Computed values

Formula; Space group; Case; Functional; Remark; Result; observed
low-pressure Mg3BN3; -; -0.75% equibiaxial strain in (0001); MS1; -; "total energy per atom referenced to zero strain 1.210 meV per atom; mean biaxial stress (tension positive) -1.762 GPa"; -
Zn3SSe2; P3m1; -; WC; -; E_form -0.70 eV atom⁻¹; -
Ta2O5; Cmmm; +1.2% shear strain between [100] and [010]; HSE06; -; calculated direct band gap 4.219 eV; unstrained Ta2O5 (Amm2): band gap = 4.0 eV (powder, diffuse reflectance)
orthorhombic Mg2GeZnO4; Pmm2, orthorhombic; -; optB88-vdW; -; electron effective mass 0.40 mₑ; -
monoclinic AlGa3As2Sb2; C2, monoclinic; -; HSE06; -; volume per atom 25.8 A^3/atom; -
orthorhombic BeHgCdS3; Imm2, orthorhombic; -; SevenNet-0 (machine-learned potential); -; bulk modulus K 61 GPa; -
tetragonal Pd2InCu3; P4/mmm, tetragonal; at the lattice parameters of Pd2AgCu3; BEEF-vdW; -; calculated electronic band gap 0.00 eV; -
tetragonal ZrNi6Al; P4/mmm, tetragonal; +3% equibiaxial strain in (110); EAM (force field); -; volume per atom 13.0 A^3/atom; -
2H delafossite YCuO2; -; uniaxial strain ε = +0.8% along [0001]; r²SCAN; -; "a 3.523 angstrom; c-axis lattice parameter 11.42 angstrom; mass density 4.990 g cm⁻³; mean nearest-neighbour (NN) spacing 1.933 angstrom; min. Cu–1NN distance 1.816 angstrom; maximum distance from Cu to its first-shell neighbors 1.816 angstrom"; unstrained YCuO2 (P63/mmc): a = 3.522, c = 11.42 Å (powder)
CaPb2BrCl5; Cm; -; TASK; doubtful; electron effective mass 0.82 mₑ; -
orthorhombic Cu2CdGeS2Se2; Fmm2, orthorhombic; -; HSE06; -; calculated electronic band gap 1.26 eV; -
orthorhombic Sr2CuO3; Immm, orthorhombic; +2.4% equibiaxial strain in (001); HSE12; -; calculated electronic band gap 0.00 eV; unstrained Sr2CuO3 (single-chain cuprate, Immm): band gap = 1.5 eV
orthorhombic InGa3P3As; Amm2, orthorhombic; uniaxial strain ε = +1% along [001]; MACE-MPA-0+D3(BJ) (machine-learned potential); without LO-TO splitting; top zone-centre optical mode 361 cm^-1; -
trigonal Ti2Ta3WC3; P3m1, trigonal; -; SOGGA; -; E_form -0.59 eV atom⁻¹; -
monoclinic In2Ga2Sb3As; C2, monoclinic; -; HSE06; -; E_form -0.26 eV atom⁻¹; -
HfSe2; R-3m; -; HSE06+D3(BJ); without LO-TO splitting; top zone-centre optical mode 231 cm^-1; -
tetragonal HfVAl2; P4/mmm, tetragonal; -; LDA; -; E_form -0.24 eV atom⁻¹; -
tetragonal Y2PdAg; P4/mmm, tetragonal; -; optPBE-vdW; -; volume per atom 23.0 A^3/atom; -
orthorhombic BaIn3Bi; Fmm2, orthorhombic; -; LDA; -; N(E) within ~0.4 eV of EF 0.462 states/eV per atom; -
orthorhombic Al2Sn2Se3S; Fmm2, orthorhombic; -; AM05; -; calculated electronic band gap 0.00 eV; -
tetragonal Hf3TiPd2; P4mm, tetragonal; -2.4% equibiaxial strain in (001); r²SCAN; -; "N(E) within ~0.2 eV of EF 0.671 states/eV per atom; mean biaxial stress (tension positive) -2.547 GPa"; -
trigonal As5P3; P3m1, trigonal; uniaxial strain ε = +1% along [11-20]; HSE06+D3(BJ); -; "N(E) within ~0.2 eV of EF 0.124 states/eV per atom; total energy per atom referenced to zero strain 0.933 meV per atom; uniaxial normal stress (compression negative) 1.421 GPa"; -
rhombohedral Pd2In; R3m, rhombohedral; -; r²SCAN; -; "mass density 10.57 g cm⁻³; mean nearest-neighbour (NN) spacing 2.719 angstrom; a 3.070 angstrom; c-axis lattice parameter 18.92 angstrom; mean Pd-site bond distance (CN = 12) 2.918 angstrom"; -
tetragonal ScNb2Zn; P4/mmm, tetragonal; -; PBEsol; -; volume per atom 17.4 A^3/atom; -